DFT results

Within r2SCAN, rhombohedral ZrMgN2 (R-3m) is found to have a formation energy from the elements of -1.61 eV per atom. layered perovskite distrontium iridium tetroxide was studied in r2SCAN, where its modulus of rigidity equals 51 GPa and its E-modulus equals 137 GPa. Within r2SCAN+rVV10, orthorhombic In3AgSe5 (C222_1) is found to have a computed band gap of 0.26 eV. tetragonal Ir2SrAs2 (I4/mmm) was studied in r2SCAN, where its ρ_calc equals 10.25 g/cm³, its formation energy ΔE_cp relative to the most competing phases equals 28 meV atom⁻¹, its E_coh equals 5.04 eV per atom and its DOS at the Fermi level equals 0.41 per eV per atom. trigonal Zn8TeSe4S3 (P3m1) was studied in r2SCAN, where its formation energy from the elements equals -0.83 eV per atom. monoclinic iron antimonate (11-1) (P2/c) was studied in r2SCAN, where its ionization potential equals 7.08 eV. In the lab, BaMoO4 (I41/a) shows a static permittivity of 8.6 (polycrystal, microwave dielectric measurement). orthorhombic barium molybdate (Pna2_1) was studied in r2SCAN+U, where its static dielectric constant ε_0 equals 9.6. The (010) surface of Cu3Ge2Nb2O12 (C2/m) was studied in r2SCAN+U, where its surface energy σ equals 1.00 J/m². The (0001) surface of Zr2CTe2 (P-3m1) was studied in r2SCAN, where its WF equals 4.92 eV. The (001) surface of Fe3GaB (C2/m) was studied in RPBE (remark: on (001), next to Fe and Ga), where its E_a(N2(g) dissociative adsorption, RPBE) equals 2.39 eV, its RPBE dissociative adsorption energy of N2 (adjacent fragments) equals 0.50 eV and its RPBE transition-state energy for N2 dissociation equals 2.39 eV. Within r2SCAN+rVV10, W3Te2Se4 (C2/m) is found to have a cell volume per atom of 23.3 Å³/atom. Within r2SCAN, trigonal Mo7Li5Si4N18 (P3m1) is found to have a formation energy from the elements of -0.84 eV per atom.